First-principles data

We ran PBE+D3(BJ) on Ge1 S1 Se1 (C2/m) and found that its volume per atom is 20.9 Å³/atom.

When O6 Si2 Sn1 (C222) (under 12 GPa) is calculated with rigid-ion Morse (force field), the volume per atom is 11.2 Å³/atom.

When Al4 As1 P1 Sb2 (Pm) is calculated with PBE+D3, the hole conductivity effective mass (directional harmonic mean) is 0.328 m0, the G_VRH is 36.59 GPa, the Hill-averaged Young's modulus is 91.87 GPa, the Poisson's ratio (Voigt–Reuss–Hill average) is 0.255 and the HV (empirical estimate) is 5.525 GPa.

When Cu1 Hf5 Sn3 (P63/mcm) (+2.4% uniaxial deformation along [0001]) is calculated with PBEsol, the electronic density of states near the Fermi level (within about 0.4 eV) is 0.729 states/eV per atom, the strain energy is 7.157 meV atom⁻¹ and the uniaxial stress (tension positive) is 4.808 GPa.

We ran rev-vdW-DF2 on CrVS4 (P-6m2) (remark: doubtful: it includes the strain energy of another functional's geometry) and found that its enthalpy of formation is -0.91 eV/atom.

We ran PBEsol on Pt4 Se7 Te1 (Cm) and found that its electronic density of states near the Fermi level (within about 0.4 eV) is 0.312 states/eV per atom.

We ran PBE0 on O4 Ti1 Zr1 (P-4m2) (under 8 GPa) and found that its calculated direct gap Eg,dir is 4.684 eV. Experimentally, O4 Ti1 Zr1 (alloy, Pbcn) at ambient pressure has a band gap of 3.65 eV (diffuse reflectance at room temperature).

We ran PBE+D3(BJ) on S2 Se1 Sn2 Te3 Zr1 (P3m1) and found that its volume per atom is 26.6 Å³/atom.

When In1 O3 Sc1 (R3c) (under 6 GPa) is calculated with PBEsol, the lowest zone-center optical phonon frequency (negative if imaginary) is 145.7 cm⁻¹, the mean high-frequency relative permittivity is 4.747, the n∞ (orientational average) is 2.179 and the optical anisotropy Δn (ne − no) is -0.076.

We ran PET-OMAD-S (machine-learned potential) on Ba1 O6 Sr1 Ti2 (Pm) (+1.6% (100) biaxial strain, out-of-plane dimension fixed) and found that its strain energy is 5.822 meV atom⁻¹ and its average in-plane stress (σxx + σyy)/2 (tensile > 0) is 4.501 GPa.

When Cd1 O2 Zn1 (P-4m2) is calculated with SevenNet-0 (machine-learned potential), the enthalpy of formation is -1.23 eV/atom.

When RhCo (R-3m) (-3% biaxial strain in the (11-20) plane, other dimensions held) is calculated with MACE-MPA-0 (machine-learned potential), the strain energy is 44.05 meV atom⁻¹ and the average in-plane stress (σxx + σyy)/2 (tensile > 0) is -19.86 GPa.

When V3WO8 (P2/m) is calculated with PBEsol, the mean bond length between the V site and its 6 nearest neighbours is 1.936 Å.

When Sr2CrHfO6 (Fm-3m) is calculated with PBEsol, the electronic density of states near the Fermi level (within about 0.2 eV) is 0.387 states/eV per atom, the spin polarization around the Fermi energy is 100 % and the maximum spin magnetic moment on a single atom is 1.870 μB.

When Al2 Ga1 In1 N4 (P1) is calculated with PBEsol+D3(BJ) (remark: doubtful: it includes the strain energy of another functional's geometry), the energy per atom referenced to the I-4 atomic arrangement is 4.545 meV atom⁻¹.

When I1 N1 Pb2 (R-3m) is calculated with LAK, the calculated E_gap is 0.00 eV.